Formula & Space group & Case & experimental value & Functional & Remark & Result \\
\hline
WP2 & Cmc21 & Se substituting for W, 1 in 12 & - & HSE06 & - & substitution energy E$_{sub}$ 4.19 eV \\
cubic ZnNiCoTi & F$\bar{4}$3m & iridium-on-cobalt substitution, 1 in 8 & - & PET-OMat-S (machine-learned potential) & - & substitution energy E$_{sub}$ -0.70 eV \\
LaPtInGa2 & P4/nmm & - & - & optB88-vdW & - & density of electronic states g(E) within roughly 0.4 eV on either side of the Fermi level 0.437 states/eV per atom \\
monoclinic ordered KAl$_{0.5}$Ga$_{0.5}$Se$_2$ & C2 & - & - & r²SCAN & - & K$_0$ 17 GPa \\
rhombohedral ordered In$_{0.5}$Al$_{0.5}$Te & R3m & - & - & PET-OMAD-S (machine-learned potential) & - & isotropic shear modulus μ (Hill approximation) 21.87 GPa; modulus of elasticity (Hill average) 55.49 GPa; stiffness matrix element C11 68.99 GPa; stiffness matrix element C12 28.82 GPa; stiffness matrix element C13 25.97 GPa; stiffness matrix element C33 61.41 GPa \\
monoclinic GaIn$_4$AlP$_4$As$_2$ & Cm & - & - & HSE06 & - & volume 24.7 A^3/atom \\
tetragonal ZnRh$_2$Ge & P4/mmm & - & - & LDA & - & density of electronic states g(E) within roughly 0.2 eV on either side of the Fermi level 0.381 states/eV per atom; Fermi velocity averaged over the Fermi surface 4.471 10⁵ m/s \\
monoclinic Lu$_4$Te$_3$O$_4$ & C2/m & - & - & mTASK & - & calculated band gap 0.74 eV \\
cubic ordered Ni$_2$Sn$_{0.5}$Si$_{0.5}$O$_4$ & F$\bar{4}$3m & - & - & rigid-ion Morse (force field) & - & K$_0$ 161 GPa \\
tetragonal CuBS$_2$ & I$\bar{4}$2d & lithium-on-boron substitution, 1 in 10 & - & optB88-vdW & doubtful: it includes the strain energy of another functional's geometry & substitution energy E$_{sub}$ -0.36 eV \\
BaCu4As2 & R-3m & - & a = 4.234, c = 24.475 Å (diffraction) & PBEsol & - & length of lattice vector a 4.147 Å; c-axis lattice parameter 24.43 Å; density ρ 7.415 g/cc; average distance from each atom to its closest neighbor 2.548 Å; minimum atomic pair distance r$_{min}$ 2.423 Å \\
GaTaO4 & C2/m & (110) surface, 3.6 Å film & - & SCAN & doubtful: it includes the strain energy of another functional's geometry & surface energy σ 0.82 J m⁻² \\
hexagonal NiY$_6$SiGe & P$\bar{6}$ & - & - & LAK & doubtful: it includes the strain energy of another functional's geometry & formation energy per atom -0.42 eV atom⁻¹ \\
triclinic In$_2$Pd$_8$La(010) & P$\bar{1}$ & 6.2 Å film & - & HSE06 & - & calculated band gap 0.00 eV \\
Ta4Mo3 & R3m & Nb substituting for Mo (next to 1 Mo and 7 Ta), 1 in 12 & - & BLYP & - & density of electronic states g(E) within roughly 0.4 eV on either side of the Fermi level 0.846 states/eV per atom \\
monoclinic Ni$_5$CoRh$_4$(100) & C2/m & 12.8 Å film & - & HSEsol & - & calculated band gap 0.00 eV \\
tetragonal Ga$_8$Pd$_4$Y & I4/mmm & - & - & r²SCAN & - & formation energy per atom -0.56 eV atom⁻¹ \\
tetragonal ordered HfTaTe$_{0.25}$Se$_{0.75}$ & I4mm & - & - & rVV10 & - & density of electronic states g(E) within roughly 0.4 eV on either side of the Fermi level 0.622 states/eV per atom; mixing enthalpy with respect to P4/nmm HfTaSe and P4/nmm HfTaTe 2.230 meV/atom \\
tetragonal RuTa$_4$(110) & I4/m & 5.1 Å film & - & rev-vdW-DF2 & - & work function 4.36 eV \\
TiTaZnC & - & (11-20) film, about 9 Å thick (on the ordered crystal's own axes), with Hf for the outermost Ti & - & HSE12s+SOC & - & work function 3.09 eV \\
tetragonal Ni$_2$PtCo & I$\bar{4}$m2 & - & - & PBEsol & - & density of electronic states g(E) within roughly 0.2 eV on either side of the Fermi level 1.241 states/eV per atom; Fermi velocity averaged over the Fermi surface 2.694 10⁵ m/s; electron spin polarization in an energy window around E$_F$ -63.82 %; isotropic shear modulus μ (Hill approximation) 110.0 GPa; modulus of elasticity (Hill average) 286.5 GPa; stiffness matrix element C11 328.5 GPa \\
tetragonal ZnAuNi$_2$ & I4/mmm & - & - & PET-OMat-S (machine-learned potential) & - & volume 13.2 A^3/atom \\
Zr2AgIn & P4/mmm & (110) surface, 6.6 Å film & - & r²SCAN & - & density of electronic states g(E) within roughly 0.2 eV on either side of the Fermi level 0.894 states/eV per atom \\
tetragonal ScYSb(100) & P4/nmm & 4.3 Å film & - & PBEsol & - & work function 3.34 eV \\
orthorhombic Al$_3$La$_3$Si(010) & Imm2 & 8.8 Å film & - & PBEsol & - & surface energy σ 1.21 J m⁻² \\
Na2LiIrCl6 & R3 & - & - & r²SCAN & - & length of lattice vector a 6.446 Å; c-axis lattice parameter 19.76 Å \\
Hf3Si2 & P4/mbm & Sb substituting for Si, 1 in 12 & - & HSE06 & - & density of electronic states g(E) within roughly 0.4 eV on either side of the Fermi level 0.481 states/eV per atom \\
ReB2-type RuB2 & P63/mmc & - & - & v2-sregTM & - & density of electronic states g(E) within roughly 0.2 eV on either side of the Fermi level 0.374 states/eV per atom \\
tetragonal strontium hafnate & I4/mcm & tantalum-on-hafnium substitution, 12.5% Ta & - & PBEsol & doubtful & M$_{tot}$ per cell 0.261 μ_B; maximum atom-resolved spin moment 0.069 μ_B \\
Y2GaSi2 & P4/mbm & Sn substituting for Ga, 1 in 6 & - & MS-PBEl & doubtful: it includes the strain energy of another functional's geometry & substitution energy E$_{sub}$ 0.11 eV \\
hexagonal Ga$_3$RuZr$_2$ & P6$_3$/mmc & neutral vacancy on the ruthenium sublattice, 36-atom cell, from the pure elements & - & PET-MAD-S 1.6 (machine-learned potential) & - & E$_f$ 2.40 eV \\
cubic RhNb$_3$ & Pm$\bar{3}$n & - & - & r²SCAN & - & density of electronic states g(E) within roughly 0.4 eV on either side of the Fermi level 0.823 states/eV per atom \\